DFT results

r²SCAN predicts that Pt6ZnSb (P4/mmm) (-2.4% biaxial strain in the (001) plane) has a volume of 15.4 Å3/atom. r²SCAN predicts that Ba₂AgAuIn (Pmmn) has a heat of formation of -0.56 eV atom⁻¹. DD-PBE0 predicts that double perovskite MgLa₂GeO₆ (ε_biax = -2% in the (0001) plane) has a calculated band gap of 6.36 eV. LDA predicts that In5N2Sb3 (Imm2) has a DOS within ~0.2 eV of EF of 0.248 states/eV per atom. PBEsol predicts that AgCoF₄ (Cmmm) has a maximum site-projected spin moment of 2.848 Bohr magnetons. r2SCAN+D3(BJ) gives C₂₀H₁₇ClN₂O₄ (P1) (at a pressure of 4.5 GPa) (remark: doubtful) a me* of 4.71 m0. MACE-MPA-0 (machine-learned potential) predicts that NbMoCo₆ (P4/mmm) (remark: without LO-TO splitting) has a highest phonon wavenumber at q = 0 (without LO–TO splitting) of 212 cm^-1. SevenNet-l3i5 (machine-learned potential) predicts that PbTi₂SnO₆ (Amm2) (ε_[100] = -1%, uniaxial) has a volume of 14.3 Å3/atom. r²SCAN gives Mn₂AgSnSe₄ (I4̄2m) an a of 6.004 Å, a lattice parameter c of 12.05 Å, a theoretical density of 4.988 g/cm3 and an average nearest-neighbor distance ⟨dNN⟩ of 2.568 Å. r²SCAN gives NbMoB₂ (Amm2) a volume of 10.8 Å3/atom. WC gives ε-Co₃N (magnetic moments reversed on every other (0001) plane) a DOS within ~0.2 eV of EF of 1.453 states/eV per atom and a maximum site-projected spin moment of 0.796 Bohr magnetons. SevenNet-l3i5 (machine-learned potential) gives SrMnSn₃ (Pm3̄m) (remark: not the ground state) a G_Hill of 6.48 GPa, a Hill-averaged Young's modulus of 18.65 GPa, an ω_max(Γ) of the simulation cell of 205.7 cm^-1 and a ν_VRH of 0.438. OFR2 predicts that Co₂NiGa₃ (P4/mmm) has a DOS within ~0.2 eV of EF of 0.478 states/eV per atom. r²SCAN gives NaBaCdSb (F4̄3m) a ν_VRH of 0.336, a speed of sound (longitudinal, polycrystalline) of 2.794 km s⁻¹, a polycrystalline shear wave velocity of 1.388 km s⁻¹ and a Debye characteristic temperature from elastic data of 144.7 K. optB88-vdW predicts that CaTlO₃ (Pm3̄m) has a ν_VRH of 0.336, a speed of sound (longitudinal, polycrystalline) of 4.717 km s⁻¹, a polycrystalline shear wave velocity of 2.346 km s⁻¹ and a Debye characteristic temperature from elastic data of 314.3 K. r²SCAN predicts that RbVBr₃ (P6₃/mmc) (ε_[11̄00] = -0.75%, uniaxial) has an average lateral strain of 0.165 %. PBEsol predicts that Ba₂RuCdO₆ (Fm3̄m) has a DOS within ~0.2 eV of EF of 0.527 states/eV per atom, a spin polarisation in the vicinity of the Fermi level of 95.72 %, a G_Hill of 51.60 GPa, a Hill-averaged Young's modulus of 136.9 GPa, an elastic stiffness coefficient c11 of 216.6 GPa and an elastic stiffness coefficient c12 of 88.68 GPa. r²SCAN gives Pt2Al (Pnma) (-2.4% biaxial strain in the (010) plane) a volume of 14.3 Å3/atom. HSE06 gives Hf3Te4 (R-3m) (remark: doubtful: it includes the strain energy of another functional's geometry) a heat of formation of -0.58 eV atom⁻¹. PET-OMat-S (machine-learned potential) gives Ti5Ru3 (P4/mmm) (+0.8% biaxial strain in the (100) plane) a strain-induced change in total energy of 2.068 meV/atom and an average in-plane stress (σxx + σyy)/2 (tensile > 0) of 2.690 GPa. SCAN predicts that WO3 (P6322) has a volume of 11.8 Å3/atom. As measured, WO3 (P21/c) has a volume of 13.24 Å³/atom (diffraction). WC predicts that LaY2B6 (R-3m) (+3% biaxial strain in the (0001) plane) has a calculated band gap of 0.00 eV. LDA predicts that ZrSnS2Se2 (P3m1) (+2.4% biaxial strain in the (0001) plane) has a me* of 0.44 m0. PBEsol+DMFT predicts that LiNbSe3 (R-3) has a largest long-lived d-shell local moment in the paramagnetic state of 0.000 Bohr magnetons and a highest instantaneous on-site magnetic moment of the d electrons of 1.647 Bohr magnetons.